compound	space group	case	expt.	theory	remark	result
NbPbO3	Pm-3m, cubic	substitutional indium impurity at the lead site (In_{Pb}), 25% In	-	DFT (PBEsol)	-	density of states N(E) averaged over approximately E_F ± 0.4 eV 0.288 states/eV per atom
SrTl	Pm-3m	-	-	DFT (PBEsol)	-	calculated E_g 0.0 eV
MoTiSiGe	Pmm2, orthorhombic	-	-	HSEsol	-	density of states N(E) averaged over approximately E_F ± 0.4 eV 0.412 states/eV per atom
Ga6PAs3Sb2	C2, monoclinic	substitutional indium impurity at the gallium site (In_{Ga}) (next to 2 As, 1 P and 1 Sb), 1 in 24	-	r2SCAN+SOC	doubtful: it includes the strain energy of another functional's geometry	substitution energy 0.2 eV
ordered Si0.5Ge0.5O2	I-4, tetragonal	-	-	DFT (PBEsol)	-	optical absorption threshold at 10 per micron 5.828 eV; optical reflectance for 589 nm light 5.756 %; optical constant n at 589 nm 1.631; absorption index k at 589 nm 0.000; optical constant n at 193 nm 2.060
Pt2Co3Cu3	C222	-	-	HSE06 hybrid DFT	doubtful: the cell isn't fully relaxed	magnetization M 0.9 μB/atom
ZrWMoN2	Cc	-	-	DFT (PBEsol)	-	density of states N(E) averaged over approximately E_F ± 0.4 eV 0.452 states/eV per atom
Zn5Pd4Zr	P4/mmm, tetragonal	-	-	HSE06 hybrid DFT	-	calculated E_g 0.0 eV
Cu2CaGeSe4	I-42m, tetragonal	-	-	PET-MAD-S 1.6 (machine-learned potential)	-	formation energy from the elements -0.7 eV/atom
Pb3GeSe4	C2/m	-	-	rVV10	-	B_0 27 GPa
Al3Ga2BAs6	Cm, monoclinic	neutral aluminum interstitial (Al_{i}), 72-atom cell	-	DFT-LDA	-	net spin magnetic moment per cell 1 Bohr magnetons; maximum atom-resolved spin moment 0.370 Bohr magnetons
La7Rh3	P63mc	-	a = 10.145, c = 6.434 Å (D10_2 type, X-ray diffraction)	r2SCAN meta-GGA	-	cell length a 10.09 Å; c-axis lattice parameter 6.652 Å
Cd8LuS9	Cm, monoclinic	close pair	-	vdW-DF	doubtful: it includes the strain energy of another functional's geometry	pair association energy (negative favors association) 0.458 eV
Zn4Ba4N	I4/mmm, tetragonal	substitutional potassium impurity at the barium site (K_{Ba}), 1 in 16	-	r2SCAN meta-GGA	-	cell length a 7.921 Å; c-axis lattice parameter 8.685 Å; average distance from the impurity site to its closest neighbour 3.010 Å; relative change in volume per atom 0.196 %
BiSbSeTe2	P2/m, monoclinic	-	-	r2SCAN0	doubtful: it includes the strain energy of another functional's geometry	mixing enthalpy with respect to R-3m Sb2SeTe2 and R-3m Bi2SeTe2 1.687 meV/atom
IrY2Si2	C2/m, monoclinic	-	-	DFT (PBEsol)	-	atomic volume 19 Å^3/atom
Ti3HfCN3	Amm2	-	-	DFT-LDA	doubtful: it includes the strain energy of another functional's geometry	formation energy from the elements -1.9 eV/atom
Al2CuPd6	Fmmm, orthorhombic	-	-	PET-MAD-S 1.6 (machine-learned potential)	-	atomic volume 14 Å^3/atom
Ru6CaP4	P-6m2, hexagonal	neutral phosphorus vacancy (V_{P}) (9-fold site), 33-atom cell	-	r2SCAN meta-GGA	-	density of states N(E) averaged over approximately E_F ± 0.4 eV 0.712 states/eV per atom
Sc6TeO12	R-3, rhombohedral	substitutional titanium impurity at the scandium site (Ti_{Sc}), 1 in 12	-	DD-r2SCANH	-	calculated largest energy gap near the Fermi level 2.637 eV; calculated occupied-unoccupied gap 2.292 eV; net spin magnetic moment per cell 1 Bohr magnetons; maximum atom-resolved spin moment 0.294 Bohr magnetons
YLi2CsBr6	P1, triclinic	substitutional zinc impurity at the lithium site (Zn_{Li}) (site 2 of 2), 1 in 6	-	HSE06 hybrid DFT	-	cell length a 7.317 Å; length of lattice vector b 7.768 Å; c-axis lattice parameter 8.085 Å; mean dopant–neighbour distance over the 4 closest atoms 2.789 Å; relative change in volume per atom 2.204 %
CoPdNi	C2/m	-	-	r2SCAN+rVV10	-	magnetization M 1.0 μB/atom
Al4CuNi2(10-11) surface	R-3m, rhombohedral	10.4 Å film	-	DFT (PBEsol)	-	vacuum work function 4.4 eV
AlRuMg2	Cmcm, orthorhombic	-	-	PBEsol+DMFT	-	calculated E_g 0.0 eV
Cu4Ni4Pd(001) surface	I4/mmm, tetragonal	7.1 Å film	-	r2SCAN+rVV10	-	vacuum work function 4.7 eV
BaMgGe	P213	-	BaMgGe (P4/nmm): volume = 28.42 Å³/atom (diffraction)	DFT (PBEsol)	-	atomic volume 31 Å^3/atom
ZnPtSr	P-62m, hexagonal	-	-	PET-OMat-S (machine-learned potential)	-	B_0 59 GPa
Rh2CeB2C(100) surface	I4/mmm, tetragonal	3.8 Å film	-	r2SCAN meta-GGA	-	surface energy σ 2.1 J m-2
ZnBa2Si3	Fmmm, orthorhombic	neutral silicon vacancy (V_{Si}) (site 1 of 2), 24-atom cell	-	HSE06 hybrid DFT	-	density of states N(E) averaged over approximately E_F ± 0.4 eV 0.433 states/eV per atom
Pt4BaB4	I4/m, tetragonal	-	-	PET-OMat-S (machine-learned potential)	-	B_0 164 GPa
Ti2NbMoC4	R-3m	(11-20) surface, 4.6 Å film	-	DFT-LDA	-	density of states N(E) averaged over approximately E_F ± 0.2 eV 0.549 states/eV per atom
Pd3Rh2	R-3m, rhombohedral	-	-	mBEEF	-	density of states N(E) averaged over approximately E_F ± 0.2 eV 1.561 states/eV per atom